Cu7GaSi2(100) surface [I4/mmm], 4.0 Å thick film
functional: HSE06
computed band gap: 0.0 eV

TaNi2Ga [Fm-3m], (110) surface, 6.3 Å film
functional: HSE06
computed band gap: 0.0 eV

CePt [Cmcm]
functional: PBEsol
net spin moment: 0.2 μ_B/atom

Mg5RhCu4 [P4/mmm], substitutional Al impurity at the Mg site (Al_Mg) (site 2 of 3), 1 out of 20
functional: r2SCAN
remark: doubtful
substitution energy E_sub: -0.5 eV

CuBSe2 [Pna2_1], substitutional Cl impurity at the Se site (Cl_Se) (site 1 of 2), 1 out of 16
functional: r2SCAN
lattice parameter a: 6.093 Å
lattice constant b: 7.382 Å
lattice constant c: 6.111 Å
mean distance between the dopant and its 4 nearest neighbours: 2.509 Å
relative change in mean atomic volume: 1.281 %

FeCoNi3 [I4mm]
functional: PBEsol
formation energy: 0.0 eV atom⁻¹

Hf3SiO8 [Immm]
functional: r2SCAN
m_h* (harmonic average over directions): 1.714 m_0
Hill shear modulus: 114.5 GPa
Young's modulus E in the Hill approximation: 296.3 GPa
ν_H: 0.294
isotropic aggregate V_P: 6.778 km s⁻¹
transverse acoustic velocity v_T in polycrystalline form: 3.658 km s⁻¹

K2LiBO3 [C2]
functional: DSH
computed largest E_g near the Fermi energy: 8.213 eV
computed HOMO-LUMO energy gap ΔE_HL: 8.213 eV

In2Te [Cmcm]
functional: MS0
remark: doubtful: it includes the strain energy of another functional's geometry
formation energy: -0.2 eV atom⁻¹
experiment: In2Te (phase not stated): formation enthalpy -19.1 kcal/mol (298 K)

BaMgF4 (barium magnesium fluoride), (010) film, ~7 Å thick
functional: LDA
ionization energy: 8.6 eV

Mg2Zn6S7Se [P3m1], substitutional Cl impurity at the S site (Cl_S) (site 4 of 7), 1 out of 21
functional: HSE06
computed largest E_g near the Fermi energy: 2.448 eV
computed HOMO-LUMO energy gap ΔE_HL: 0.000 eV

HfZrN2O [I4mm]
functional: MACE-MPA-0 (machine-learned potential)
volume: 18 Å^3/atom

CsCoCl3 (cesium cobalt trichloride) [P6_3/mmc]
functional: LDA
density of states within about 0.4 eV of the Fermi energy: 0.700 states/eV per atom
spin polarisation near the Fermi level: -77.49 %
largest atomic spin magnetic moment: 2.367 Bohr magnetons
experiment: ordered moment 3.11 μB (single crystal, for Co, neutron diffraction)

SnS (tin(II) sulfide) [P2_1/m], neutral O at an interstitial site (O_i), Sn-rich limit, 32-atom supercell
functional: rVV10
formation enthalpy: -0.9 eV

Cr2As [P4/nmm]
functional: MS0
remark: doubtful
net spin moment: 0.2 μ_B/atom

Ga3PAs2(010) surface [Cc], 5.9 Å thick film
functional: r2SCAN
computed band gap: 0.5 eV

AgCuAl2Te4(100) surface [I-42m], 15.2 Å thick film
functional: r2SCAN
electron affinity χ: 4.4 eV

YAlO3 [Pnma], Mo substituting for Al, 1 in 8
functional: HSE06
computed largest E_g near the Fermi energy: 3.312 eV
computed HOMO-LUMO energy gap ΔE_HL: 3.312 eV
total magnetization of the cell: 3 Bohr magnetons

Fe2Co4InGa [P4/mmm]
functional: r2SCAN
density of states within about 0.4 eV of the Fermi energy: 0.575 states/eV per atom
spin polarisation near the Fermi level: -33.92 %
largest atomic spin magnetic moment: 3.024 Bohr magnetons
FeCo2Ga–FeCo2In mixing energy (Fm-3m endmembers as reference): 12.51 meV/atom

Ag4In(10-11) surface [R-3m], 10.3 Å thick film
functional: r2SCAN
mean distance to the closest neighbouring atom: 2.836 Å
slab thickness between the outermost nuclei: 8.915 Å
separation of the closest pair of atoms: 2.817 Å

PtPd8Zn2(100) surface [C2/m], 6.7 Å thick film
functional: LDA
remark: doubtful: it includes the strain energy of another functional's geometry
surface energy γ: 2.4 J/m²

CsK3Mg2Pb2 [Pm], Sc substituting for Mg, 1 in 8
functional: SOGGA
remark: doubtful: it includes the strain energy of another functional's geometry
substitution energy E_sub: 1.1 eV

L10 VRh(101) surface, 4.3 Å thick film
functional: rev-vdW-DF2
remark: doubtful: the cells may differ in a second way, such as a distortion that only some of them made, so their differences needn't come from the stated change
work function: 5.0 eV

Nb5Se2 [I4/mmm], sheet, N = 2 layers
functional: r²SCAN+D3(BJ)
cleavage energy E_cl: 0.7 J/m²

CsPbBiCl6 [P312]
functional: PET-OMat-S (machine-learned potential)
C44: 4.88 GPa
ν_H: 0.329
isotropic aggregate V_P: 2.192 km s⁻¹
transverse acoustic velocity v_T in polycrystalline form: 1.107 km s⁻¹
Θ_D (elastic): 107.4 K

Ba2CuWO6 [I4/mmm], substitutional Cl impurity at the O site (Cl_O) (5-fold site), 1 out of 24
functional: r2SCAN
total magnetization of the cell: 3 Bohr magnetons
largest atomic spin magnetic moment: 0.589 Bohr magnetons

ScHfPd6 [P4/mmm], substitutional Co impurity at the Pd site (Co_Pd) (next to 8 Pd and 4 Sc), 1 out of 24
functional: r2SCAN
remark: doubtful
density of states within about 0.4 eV of the Fermi energy: 0.214 states/eV per atom

HfFe4Pt [F-43m], neutral vacancy on the Pt sublattice (V_Pt), 24-atom simulation cell
functional: LDA
remark: doubtful
total magnetization of the cell: 29.47 Bohr magnetons

NiAuSn4 [P4/mmm], neutral C interstitial, 24-atom cell, from the pure elements
functional: vdW-DF-C09
remark: doubtful: it includes the strain energy of another functional's geometry
formation enthalpy: 3.2 eV

W3VS7Se [P3m1], neutral vacancy on the W sublattice (v_W) (site 3 of 3), 36-atom simulation cell
functional: HSE06+D3(BJ)
density of states within about 0.4 eV of the Fermi energy: 0.158 states/eV per atom
spin polarisation near the Fermi level: 3.79 %
total magnetization of the cell: 3.926 Bohr magnetons
largest atomic spin magnetic moment: 1.104 Bohr magnetons

LiAgAl2S4 [I-4], substitutional As impurity at the S site (As_S), 1 out of 16
functional: r2SCAN
substitution energy E_sub: 2.7 eV

LuF3 (lutetium trifluoride) [Pm-3m], substitutional S impurity at the F site (S_F), 1 out of 24
functional: r²SCAN+rVV10
total magnetization of the cell: 1 Bohr magnetons
largest atomic spin magnetic moment: 0.741 Bohr magnetons